First-principles data

Calculations on cubic Br8Na6Sr in Fm-3m with r2SCAN+rVV10 yield a volume of 28.0 Å³/atom.

Calculations on tetragonal AlIn2Sb3 in I-4m2 with r2SCAN+rVV10 yield a volume of 32.7 Å³/atom.

Calculations on tetragonal Mg17Rb2Te18 in P-4m2 with r2SCAN+rVV10 yield a volume of 33.9 Å³/atom.

Calculations on rhombohedral F6NbZn in R-3 with r2SCANh yield a volume of 13.8 Å³/atom.

In the lab, ThN (Fm-3m) shows a volume of 17.01 Å³/atom (diffraction). With r2SCAN+rVV10, we obtain for rock-salt ThN in Fm-3m a volume of 17.2 Å³/atom.

As measured, Cl2Mg (P-3m1) has a volume of 22.68 Å³/atom (diffraction). With r2SCAN+rVV10, we obtain for tetragonal Cl2Mg in P-4m2 a volume of 25.9 Å³/atom.

Calculations on monoclinic Bi6C14Cs2Pb in Pm with r2SCAN+rVV10 yield a volume of 23.2 Å³/atom.

As measured, GeHfO4 (I41/a) has a volume of 10.34 Å³/atom (diffraction). With r2SCAN0, we obtain for tetragonal GeHfO4 in I41/a a volume of 10.2 Å³/atom.

With HSE06 hybrid DFT, we obtain for monoclinic Mg2O8PtSn2 in C2/m a volume of 12.1 Å³/atom.

With r2SCAN meta-GGA, we obtain for CaCdBe(SO4)F4 in I-4m2 a volume of 12.1 Å³/atom.

With r2SCAN+rVV10, we obtain for orthorhombic CuRbSe in Pnma a volume of 26.9 Å³/atom.

Calculations on tetragonal GaIn3N4 in I-42m with r2SCAN+rVV10 yield a volume of 14.3 Å³/atom.

Calculations on tetragonal CsS4V14 in P4/mmm with r2SCAN meta-GGA yield a volume of 16.3 Å³/atom.

In experiments on BiNaO3 (R-3), the volume is 14.30 Å³/atom (diffraction). With r2SCAN+rVV10, we obtain for monoclinic BiNaO3 in C2/m a volume of 14.8 Å³/atom.

With r2SCAN+U, we obtain for monoclinic F4H10Ni12O16Zn in Cm a volume of 8.6 Å³/atom.

Calculations on Ni6Cu3Ga2Si in P-3m1 with r2SCAN meta-GGA yield a volume of 11.1 Å³/atom.